formula; symmetry; measured; method; remark; E_f [eV atom⁻¹]
Ti₃MoNi₂; P4/mmm; -; r2SCAN meta-GGA; -; -0.28
V₂CAl; R3̄m; V2CAl (P63/mmc): formation enthalpy -188 kJ/mol (give or take 0.037, at 298 K, from a reaction's equilibrium temperature); r2SCAN meta-GGA; -; -0.52
SrCdZnSi2; I-4m2; -; SevenNet-l3i5 (machine-learned potential); -; -0.25
Ru₃PtGeSi₃; P4mm; -; HSE06 hybrid DFT; -; -0.55
3R-WSe₂; -; WSe2 (P63/mmc): formation enthalpy -190 kJ/mol (at 298 K); PET-OMat-S+D3(BJ) (machine-learned potential); -; -0.55
CaLa₂TiO₆; R3̄; -; SevenNet-0 (machine-learned potential); -; -3.31
ordered Sn₀.₁₂₅Ge₀.₆₂₅Si₀.₂₅; P3m1; -; DFT-LDA; doubtful: it includes the strain energy of another functional's geometry; 0.06
HfSn₃O₈; P2/m; -; optB86b-vdW; doubtful: it includes the strain energy of another functional's geometry; -2.33